crystal, symmetry, system, experiment, theory, result
ZrCuGe, Pnma, -, -, DFT (PBE), calculated band gap 0.0 eV
Rh5B4, P63/mmc, -, -, r2SCAN meta-GGA, discrepancy between the Rh d states below E_F and those of Cu 1.04 eV
Tl2SeO3, P-3m1, -, -, r2SCAN meta-GGA, cell volume per atom 21 Å³ per atom
RaPb4WO8, I-4, -, -, r2SCAN meta-GGA, calculated density 7.81 g/cc; decomposition energy ΔE_d (compound minus competing phases) 51 meV/atom; cohesive energy per atom 4.97 eV atom⁻¹
Cs3Mo2I9, R3m, -, -, r²SCAN+rVV10, maximum local moment m_max 2.19 μ_B; μ_0M 0.00 T
CsKSe, F-43m, -, -, r²SCAN+rVV10, shear modulus μ 5 GPa; E-modulus 12 GPa
FeRe2O8, P-3m1, -, -, r2SCAN meta-GGA, calculated band gap 0.0 eV
RbCoO2, P4/nmm, -, "RbCoO2 (orthorhombic, Pbca): density = 4.46 g/cm³ (powder, directly measured, not X-ray density)", r²SCAN+U, calculated density 4.75 g/cc
K2CuVSe4, Fddd, -, -, HSE06 hybrid DFT, calculated min. direct gap 2.10 eV
La2CuSnO6, P21/c, -, -, r²SCAN+rVV10, calculated density 7.12 g/cc; decomposition energy ΔE_d (compound minus competing phases) 15 meV/atom; cohesive energy per atom 5.99 eV atom⁻¹
Rb5OCl3, P4/mmm, -, -, HSE06 hybrid DFT, calculated min. direct gap 1.59 eV
FeRu3, P63/mmc, -, -, r2SCAN meta-GGA, magnetization M 0.2 μB per atom
Li6ZnO4, P42/nmc, -, -, r2SCAN meta-GGA, magnetization M 0.0 μB per atom
K2ScCrO4, R-3m, transition: Curie, -, r²SCAN+U fit to orders, Curie-Weiss temperature from energy mapping 68 K; magnon bandwidth from energy mapping 18 meV
Ti2RhIrBi2, P-4m2, compare: mixture, -, PBEsol against the same mixture, E(compound) − E(competing-phase mixture) in PBEsol 63 meV/atom
Ti2O(PO4)2, I4/m, -, -, r2SCAN meta-GGA, magnetization M 0.0 μB per atom
MnFeCoAs, Cmcm, -, -, r2SCAN meta-GGA, maximum local moment m_max 3.81 μ_B; μ_0M 0.00 T; absolute DOS spin polarization at E_F 0.0 %; ferromagnetic stabilization energy relative to the lowest competing magnetic order -19.6 meV per magnetic atom
Y2ScO3Cl3, Cmme, -, -, r²SCAN+D4, calculated density 4.20 g/cc; decomposition energy ΔE_d (compound minus competing phases) 42 meV/atom
CrMn2GaB4, Pmmm, -, -, DFT (PBEsol), cell volume per atom 8 Å³ per atom
double perovskite Sr2CrNbO6, -, -, -, r²SCAN+U, magnetization M 0.0 μB per atom
Ce2O2S, P-3m1, -, -, r2SCAN meta-GGA, cell volume per atom 19 Å³ per atom
SrZr2N2Br4, P21/m, -, -, r²SCAN+rVV10, cell volume per atom 27 Å³ per atom
TiSi2S4Cl3, Pmma, -, -, r2SCAN meta-GGA, cell volume per atom 34 Å³ per atom
Fr2CsYBr6, Fm-3m, -, -, r²SCAN+rVV10, magnetization M 0.0 μB per atom
UMn2P2, I4/mmm, -, -, r2SCAN meta-GGA, cell volume per atom 16 Å³ per atom
Cs2O, Pnma, -, "Cs2O (R-3m): smallest direct gap = 2.2 eV (powder, 4.2 K, optical absorption)", r2SCAN meta-GGA, calculated min. direct gap 2.16 eV
Ag2ZnGeSe4, I-4, -, -, r²SCAN+rVV10, cell volume per atom 24 Å³ per atom
Cs3Au3Sb2, R-3m, -, -, HSE06 hybrid DFT, calculated min. direct gap 1.81 eV
NaCaP, Pnma, -, -, HSE06 hybrid DFT, calculated band gap 2.3 eV
orthorhombic NaClO4, -, -, -, DD-r²SCANH, excess of the smallest direct bandgap over the fundamental bandgap at the DD-r2SCANH level 0.36 eV
half-Heusler LiMgP, F-43m, -, -, an optimally tuned hybrid (PBE-based), calculated difference between the minimum direct gap and the fundamental gap with the optimally tuned hybrid functional 1.27 eV; short-range HFX fraction α_SR (tuned) 30.2 %; Wannier spread Ω of the orbital used for tuning 2.76 Å²
Mg2Fe2O5, Cmcm, -, -, r²SCAN+U, calculated density 4.54 g/cc; decomposition energy ΔE_d (compound minus competing phases) 73 meV/atom